| Formula | Space group | Case | experiment | Functional | Remark | Average volume per atom [Å³/atom] |
|---|---|---|---|---|---|---|
| NbTaHfC₃ | I4mm, no. 107 | - | - | SevenNet-l3i5 (machine-learned potential) | - | 11.8 |
| TiNbRu4Al2 | R-3m | -0.5% biaxial strain in the (0001) plane | - | PET-OMat-S (machine-learned potential) | - | 14.4 |
| RuNi₂CoSi₄ | Pm, no. 6 | at 6 GPa | - | DFT-r2SCAN | - | 11.9 |
| cobalt ferrite | Fd3̄m, no. 227 | - | - | LAK | doubtful: the cell isn't fully relaxed | 11.0 |
| ordered Cd₀.₇₅Zn₀.₂₅S₀.₇₅Se₀.₂₅ | R3m, no. 160 | - | - | DFT-r2SCAN | - | 24.6 |
| ordered Mg₀.₂Cd₀.₈S | I4̄, no. 82 | - | - | DFT-r2SCAN | - | 24.9 |
| ordered Ta₀.₅Nb₀.₅O₂ | P4̄2₁m, no. 113 | - | - | DFT-PBE | - | 12.0 |
| ScGa2In3N6 | Cm | - | - | DFT-PBEsol | - | 13.8 |
| Cs₂SBr₃I₃ | R3m, no. 160 | - | - | SevenNet-l3i5 (machine-learned potential) | - | 42.7 |
| Co₂Ir | P3̄m1, no. 164 | at 20 GPa | - | MACE-MPA-0 (machine-learned potential) | not the ground state | 11.7 |
| Sc2InHf2N5 | R-3m | at 12 GPa | - | DFT-PBE | - | 12.2 |
| NiAs-type titanium monosulfide | - | - | volume 15.18 Å³/atom (diffraction) | PET-OMat-S (machine-learned potential) | - | 14.8 |
| SnCu₄Mg | F4̄3m, no. 216 | at 4 GPa | - | DFT-PBEsol | - | 13.7 |
| ordered Ba₀.₅Ca₀.₅HfO₃ | Pm, no. 6 | +1.5% uniaxial strain along [010] | - | DFT-PBEsol | - | 14.2 |
| ordered Sn₀.₁₂₅Ge₀.₈₇₅ | Cm, no. 8 | at 2 GPa | - | DFT-PBE | - | 24.6 |
| AuCrNa₄O₅ | Cmcm, no. 63 | - | - | PBE+U | - | 13.7 |
| CoPdO₂ delafossite | - | -3% uniaxial strain along [1-100] | - | CHGNet 0.3.0 (machine-learned potential) | - | 10.7 |
| aluminum tantalate | Cmc2₁, no. 36 | +0.75% biaxial strain in the (001) plane | unstrained AlTaO4 (C2/m): volume 11.73 Å³/atom (diffraction) | MACE-MPA-0 (machine-learned potential) | - | 12.3 |
| ZnRh | Pm-3m | - | - | DFT-r2SCAN | - | 13.4 |
| ordered W₀.₅Mo₀.₅ | Ama2, no. 40 | - | - | MACE-MPA-0 (machine-learned potential) | - | 16.0 |
| NbTaO₅ | Cmmm, no. 65 | - | - | DFT-PBEsol | - | 18.8 |
| Ni₇PtGe₇Si | Cm, no. 8 | -0.8% biaxial strain in the (001) plane | - | SevenNet-0 (machine-learned potential) | - | 13.8 |
| MgZrInC | P-6m2 | - | - | SevenNet-l3i5 (machine-learned potential) | - | 18.7 |
| MnSrSi₂ | I4/mmm, no. 139 | at 8 GPa | - | MACE-MPA-0 (machine-learned potential) | - | 18.6 |